DFT results

MACE-MPA-0 (machine-learned potential) gives In on the Pd site (In$_\text{Pd}$) in CuLiPd$_2$ (space group Fm$\bar{3}$m) (on 1 of 16 sublattice sites) a substitution energy of -0.48 eV.

PET-OMAD-S (machine-learned potential) predicts that ZrGa2-type Al$_2$Ti has a ΔE$_f$ of -0.44 eV per atom.

r2SCAN+rVV10 predicts that Ba2CaWO6 (space group I4/m) has a cell volume per atom of 14.7 Å3/atom. In experiments on it, the volume is 14.81 Å³/atom (diffraction).

DFT-PBEsol predicts that tetragonal rutile O$_2$Sn has a cell volume per atom of 12.2 Å3/atom. When it is measured, the volume is 11.92 Å³/atom (diffraction).

rSCAN gives W on the Nb site (W$_\text{Nb}$) in C$_3$NbTa$_2$ (space group C2/m) (on 1 of 5 sublattice sites) a DOS near E$_F$ (about ±0.4 eV) of 0.330 states/eV per atom.

PBE+D3(BJ) gives S on the Br site (S$_\text{Br}$) in BrPSi (space group Ima2) (on 1 of 10 sublattice sites) a total spin magnetic moment of the cell of 1 Bohr magnetons and a largest local spin magnetic moment μ$_{spin}$ of 0.201 Bohr magnetons.

rev-vdW-DF2 gives a sheet of 2H-WTe2 (space group P63/mmc) (2 layers) (remark: doubtful) an effective mass of electrons of 0.46 mₑ.

PBE0@PBE gives the (010) surface of demicheleite-(I) (BiSI) (space group Pnma) (6.3 Å film) a calculated smallest valence-to-conduction band gap at the same k-point of 3.107 eV. When bulk BiSI (Pnma) is measured, the smallest direct gap is 1.63 eV (room-temperature photoluminescence peak).

HSE06@PBE gives Hg$_2$MgTe$_3$ (space group I$\bar{4}$m2) a calculated E$_g$ of 0.84 eV.

DFT (r2SCAN) gives the (010) surface of GePd$_2$Si (space group Pmc2$_1$) (6.2-Å-thick slab) an E$_{surf}$ of 1.62 J/m^2.

DFT (LDA) gives a 2D form of S$_6$SnTaV (space group P312) (2 ML) a DOS near E$_F$ (about ±0.2 eV) of 0.479 states/eV per atom, an electron spin polarization in an energy window around E$_F$ of 56.44 % and a largest local spin magnetic moment μ$_{spin}$ of 0.879 Bohr magnetons.

PBE+D3(BJ) predicts that the (11$\bar{2}$0) surface of AlGaSb$_2$ (space group R3m) (4.4-Å-thick slab) has an electron affinity χ of 3.72 eV.

optB88-vdW predicts that a 2D form of Sb$_2$SeTe$_2$ (space group R3m) (1-layer slab) has a ΔE$_f$ of -0.09 eV per atom.

rSCAN predicts that a 2D form of 3R-S$_2$Ta (1-layer slab) has a DOS near E$_F$ (about ±0.2 eV) of 0.724 states/eV per atom.

PBE+D3(BJ) gives WMo3Se8 (space group P-6m2) a unit-cell parameter a of 3.279 Å and a c of 25.50 Å.

DFT-PBEsol predicts that the (010) surface of Ba$_2$LaO$_6$Ta (space group C2/m) (12.1-Å-thick slab) has an ionization potential (IP) of 4.97 eV.

WC predicts that Cu on the Zn site (Cu$_\text{Zn}$) in B1 OZn (on 1 of 16 sublattice sites) has a total spin magnetic moment of the cell of 1 Bohr magnetons and a largest local spin magnetic moment μ$_{spin}$ of 0.545 Bohr magnetons.

DFT (r2SCAN) gives the (11$\bar{2}$0) surface of NiSb$_2$Sn (space group R3m) (8.3-Å-thick slab) (remark: doubtful: it includes the strain energy of another functional's geometry) an E$_{surf}$ of 0.22 J/m^2.

DFT-PBE predicts that GeHfN$_4$Si (space group Pm) has an effective mass of electrons of 0.53 mₑ.

HSE06@PBE gives a sheet of beta-InSe (space group P63/mmc) (3 layers) a calculated E$_g$ of 1.35 eV. In experiments on bulk InSe (P63/mmc), the band gap is 1.34 eV (single crystal, 17 K, optical absorption edge).

MACE-MPA-0 (machine-learned potential) predicts that the (010) surface of Co$_2$FeMn (space group Imm2) (8.0-Å-thick slab) has an E$_{surf}$ of 2.21 J/m^2.

DFT (r2SCAN) gives K$_2$NaNb$_3$S$_9$ (space group P3m1) (remark: doubtful: it includes the strain energy of another functional's geometry) a ΔE$_f$ of -1.13 eV per atom.

MACE-MPA-0 (machine-learned potential) predicts that As$_2$Co$_2$Th (space group P4/nmm) has an incompressibility of 151 GPa.

DFT (LDA) predicts that the neutral Zr vacancy (V$_\text{Zr}$) in C$_3$Ta$_2$Zr (space group P$\bar{3}$m1) (24 atoms per supercell, pure elements as reference) (remark: doubtful: it includes the strain energy of another functional's geometry) has a defect formation enthalpy ΔH$_f$ of 6.85 eV.

PET-MAD-S 1.6 (machine-learned potential) predicts that MgO$_2$Zn (space group P3m1) has a cell volume per atom of 11.8 Å3/atom.

revTPSS predicts that Ta on the Nb site (Ta$_\text{Nb}$) in Co$_6$NbTi (space group P4/mmm) (on 1 of 4 sublattice sites) (remark: doubtful: it includes the strain energy of another functional's geometry) has a substitution energy of -0.43 eV.

DFT-PBEsol predicts that the (110) surface of zincblende BiIn (11.9-Å-thick slab) has an ionization potential (IP) of 4.14 eV.

PBE+D3(BJ) predicts that H3OF (space group Pnma) has a ΔE$_f$ of -1.36 eV per atom.

hybrid DFT (HSE06) gives C (space group Fd-3m) a calculated E$_g$ of 5.28 eV. When C (Fd-3m) is measured, the band gap is 5.4 eV (diamond, 298 K).

DFT (r2SCAN) predicts that KNaSb2O6 (space group R3) (remark: doubtful) has a hole conductivity effective mass (directional harmonic mean) of 4.575 mₑ.

CHGNet 0.3.0 (machine-learned potential) gives the (100) surface of AgSb$_2$Y (space group P4/nmm) (6.4-Å-thick slab) an E$_{surf}$ of 0.52 J/m^2.

DFT-PBEsol gives the (110) surface of zircon-type O$_4$PSc (9.3-Å-thick slab) an average nearest-neighbor distance of 1.644 Å, a slab thickness between the outermost nuclei of 8.795 Å and a closest atom–atom distance of 1.540 Å.